Computed values

CaFeNiAs₂ [I-4m2], (100) surface plane, 7.9 Å thick film | r²SCAN (remark: not the ground state) | theoretical E_gap: 0.0 eV
brannerite UTi₂O₆ | HSE06 (remark: doubtful) | theoretical E_gap: 1.3 eV
Ti₃SiCN [P-3m1], neutral N-site vacancy (V_N), relative to the pure elements, supercell of 48 atoms | r²SCAN | formation energy E_f: 3.7 eV
Mn₆BGe₂ [P31m], neutral Ge-site vacancy (V_Ge), relative to the pure elements, supercell of 27 atoms | PBEsol (remark: doubtful) | formation energy E_f: 2.0 eV
PbSnO3 [R-3], Al substituting for Sn, 1 in 8 | r²SCAN | theoretical largest gap near EF: 3.574 eV | theoretical highest occupied to lowest unoccupied eigenvalue gap: 0.000 eV [experiment: undoped PbSnO3 (Fd-3m): band gap = 2.8 eV (powder, UV-vis diffuse reflectance)]
W₂IrPt [P4/mmm], (110) surface plane, 5.8 Å thick film | PBEsol | work function φ: 4.8 eV
Sn₂HgBi₂ [P-1], (001) surface plane, 23.0 Å thick film | HSE06 | work function φ: 4.2 eV
CuFe₂S₃ [Pnma], neutral H in an interstitial position (Hᵢ), 24-atom supercell | AM05 | electronic DOS in a window of about ±0.4 eV centered on the Fermi energy: 0.688 states/eV per atom | total spin moment ms of the cell: 0.016 μB | max. atomic spin moment ms: 0.047 μB
Co2Se3 [R-3c], (0001) surface, 5.2 Å film | HSE06 | max. atomic spin moment ms: 2.276 μB
LiCdPSe4 [I-4], Pb substituting for Li, 1 in 5 | PET-MAD-S 1.6 (machine-learned potential) | substitutional energy: 2.2 eV
Rh₄CuAl₃ [R-3m], neutral Cu-site vacancy (V_Cu), 32-atom supercell | LDA (VWN) | electronic DOS in a window of about ±0.4 eV centered on the Fermi energy: 0.407 states/eV per atom
RbTlS [C2/m], neutral Rb-site vacancy (V_Rb), relative to the pure elements, supercell of 36 atoms | HSE06 (remark: doubtful: it includes the strain energy of another functional's geometry) | formation energy E_f: 2.6 eV